Calculated properties

Task: estimate the MACE-MPA-0 (machine-learned potential) result for Ag3 Mo2 Ru3 [Amm2, orthorhombic].
Answer: lowest zone-centre optic mode frequency (negative when imaginary) 31.02 cm^-1

Task: estimate the r²SCAN result for Cu1 Ni2 [P-3m1, trigonal].
Answer: net magnetic moment μ 0.43 μ_B/atom

Q: What does PBEsol+D3(BJ) give for Bi2 Br1 I1 O2 [P4mm, tetragonal] (remark: doubtful: it relaxed to a cell whose proportions differ from the given one's by over 8%)?
A: The formation enthalpy is -1.37 eV per atom.

Task: estimate the HSE06 result for As1 Cu3 [Pm-3m, cubic] (P = 3 GPa).
Answer: DOS within ~0.2 eV of EF 0.238 states/eV per atom

Q: What does r²SCAN give for Ga3 In1 P3 Sb1 [P3m1, trigonal] (-0.8% (11-20) biaxial strain)?
A: The strain along the (11-20) plane normal is 0.620 %.

Q: What does r²SCAN give for Al1 As3 Ga1 Y1 [C2221, orthorhombic]?
A: The electron band mass is 0.40 m0.

Q: What does rVV10 give for MoS2 (molybdenum disulfide) [R-3m, rhombohedral]?
A: The volume is 18.4 Å^3/atom.
Experimentally, MoS2 (R3m) has a volume of 17.73 Å³/atom (diffraction).

Task: estimate the GFN1-xTB (tight binding) result for wurtzite indium phosphide [P63mc, hexagonal] (-1.6% strain applied along the [11-20] axis).
Answer: lowest zone-centre optic mode frequency (negative when imaginary) 45.28 cm^-1